| compound | space group | system | theory | volume per atom [Å3/atom] | observed |
|---|---|---|---|---|---|
| K3PBr6 | Fm-3m | at 1 GPa | PET-OMAD-S (machine-learned potential) | 32.9 | - |
| tetragonal Al2AsSb | P4/mmm, tetragonal | 4 GPa | PBEsol | 19.9 | - |
| tetragonal lead zirconate (PbZrO3) | P4mm, tetragonal | under biaxial strain of +1.5% in the (001) plane | PBEsol | 14.6 | unstrained PbZrO3 (Pbam): volume = 14.27 Å³/atom (100 K, diffraction) |
| trigonal Al4Se3S | P3m1, trigonal | - | PBE+D3(BJ) | 23.7 | - |
| LaYGa2O6 | P4/mmm | - | PBE | 11.7 | - |
| orthorhombic HfZr2GeO8 | Amm2, orthorhombic | - | SevenNet-0 (machine-learned potential) | 11.5 | - |
| orthorhombic SnSiO4 | C222_1, orthorhombic | +0.8% [100] uniaxial strain | SevenNet-l3i5 (machine-learned potential) | 17.6 | - |
| 2H-copper gallium oxide | P6_3/mmc, hexagonal | - | PBE | 11.4 | CuGaO2 (R-3m): volume = 11.32 Å³/atom (diffraction) |
| trigonal Cu2GaAl2 | P3m1, trigonal | - | PET-OMat-S (machine-learned potential) | 15.0 | - |
| orthorhombic MgCd3S4 | Amm2, orthorhombic | -3% [001] uniaxial strain | PBE | 25.0 | - |
| CdHg2S3 | Cm | - | PBEsol+D3(BJ) | 24.2 | - |
| cubic NbRu2Pt | Fm-3m, cubic | - | PET-MAD-S 1.6 (machine-learned potential) | 15.0 | - |
| monoclinic ZrPd3Si2Ge2 | Pm, monoclinic | - | r2SCAN | 16.6 | - |
| hexagonal palladium(II) selenide (PdSe) | P6_3/mmc, hexagonal | - | MACE-MPA-0 (machine-learned potential) | 19.1 | PdSe (P42/mbc): volume = 19.50 Å³/atom (153 K, diffraction) |
| hexagonal TiPdGe | P-62m, hexagonal | - | CHGNet 0.3.0 (machine-learned potential) | 15.9 | volume = 15.52 Å³/atom (293 K, diffraction) |
| rhombohedral WMoS4 | R3m, rhombohedral | - | PET-OMat-S+D3(BJ) (machine-learned potential) | 17.5 | - |
| orthorhombic GaAl2As3 | Imm2, orthorhombic | 6 GPa | GFN1-xTB (tight binding) | 20.8 | - |
| HfSnS2Se2 | P3m1 | -1.5% uniaxial strain along [11-20] | SevenNet-l3i5+D3(BJ) (machine-learned potential) | 23.8 | - |
| cubic Cs2NaAlH6 | Fm-3m, cubic | - | PBEsol | 15.2 | - |
| orthorhombic Pb2BiTaO6 | Amm2, orthorhombic | - | LDA | 15.9 | - |
| InGaAl2N4 | P-42m | +2% uniaxial strain along [100] | PET-OMat-S (machine-learned potential) | 12.2 | - |
| rhombohedral scandium(III) telluride (Sc2Te3) | R-3m, rhombohedral | - | LDA | 27.7 | Sc2Te3 (Fddd): volume = 29.41 Å³/atom (298 K, diffraction) |
| trigonal Fe3Co2Ni | P-3m1, trigonal | - | SevenNet-0 (machine-learned potential) | 11.6 | - |
| cubic potassium telluride (K2Te) | Fm-3m, cubic | under biaxial strain of +1% in the (110) plane | LDA | 41.8 | unstrained K2Te (Fm-3m): volume = 45.15 Å³/atom (diffraction) |